1. Mg3ZnIn12 (P4/mmm): DFT (r2SCAN) bulk modulus 45 GPa
2. beta-V2O5: r2SCAN+rVV10 bulk modulus 66 GPa [experiment: V2O5 (Pmmn): bulk modulus = 50 GPa]
3. YMg5Pd2 (Immm): DFT (r2SCAN) bulk modulus 62 GPa
4. ZrAuZn (P-6m2): DFT (r2SCAN) bulk modulus 132 GPa
5. Fe2 Mg1 O5 (Cmcm): r2SCAN+U bulk modulus 136 GPa
6. Ga1 Pt6 Y2 (C2/m): DFT (r2SCAN) bulk modulus 170 GPa
7. Au1 Pt3 Y4 (Pmm2): DFT (r2SCAN) bulk modulus 105 GPa
8. Pd6 Sr1 Zr1 (P4/mmm): DFT (r2SCAN) bulk modulus 122 GPa
9. Ir1 Pt1 Sn2 (P-3m1): DFT (r2SCAN) bulk modulus 158 GPa
10. Ni1 O4 V1 (Imma): r2SCAN+U bulk modulus 151 GPa
11. C9H9NO2S (P-1): r2SCAN+rVV10 bulk modulus 14 GPa
12. Ca1 Mo2 O4 (Pnma): r2SCAN+U bulk modulus 167 GPa
13. ordered Ta2Ge0.5Si0.5 (P4/mcc): DFT (r2SCAN) bulk modulus 221 GPa
14. Ag3Al4 (R-3m): DFT (r2SCAN) bulk modulus 100 GPa
15. Fe1 O12 P3 V2 (P-1): r2SCAN+U bulk modulus 146 GPa
16. Ba1 K1 Mn1 O4 (Pnma): r2SCAN+U bulk modulus 54 GPa
17. C1 Sb3 Zr5 (P63/mcm): DFT (r2SCAN) bulk modulus 123 GPa
18. Hf4 Sc1 Zr3 (Pmm2): DFT (r2SCAN) bulk modulus 98 GPa
19. Sm4N2S3 (C2/m): DFT (r2SCAN) bulk modulus 79 GPa
20. Al2 Si2 Sr1 (Pnma): DFT (r2SCAN) bulk modulus 65 GPa [experiment: Al2 Si2 Sr1 (alpha, trigonal CaAl2Si2-type, P-3m1): bulk modulus = 64 GPa (powder, 300 K, high-pressure synchrotron XRPD)]
21. La1 N1 O4 (Pcca): r2SCAN+rVV10 bulk modulus 68 GPa
22. InGaSn2 (P4/mmm): DFT (r2SCAN) bulk modulus 48 GPa
23. Sc6Ir7Ga16 (Fm-3m): DFT (r2SCAN) bulk modulus 145 GPa
24. Fe1 Sc1 Si2 (Cmce): DFT (r2SCAN) bulk modulus 137 GPa